First-principles data

- BaTm2O4 [Cmcm, orthorhombic], Na substituting for Ba (NaBa): r²SCAN, against HSE06's band edges (remark: 4f levels left out) acceptor ionisation energy (EA − EV) 1.07 eV, depth of the deepest CTL from the closest band edge 1.07 eV
- stannite-type Ag2ZnGeS4, elements: Ge and Zn: DFT-r2SCAN minimum Ge/Zn site-exchange energy 1.30 eV
- Hf3Ti2Ge3 [P63/mcm, hexagonal], (10-11) facet: DFT-PBEsol surface energy γ 2.3 J m⁻²
- CaSnO3 [R-3]: G₀W₀@r²SCAN calculated G₀W₀ quasiparticle band gap 5.47 eV [observed: band gap 4.4 eV (powder, optical absorption)]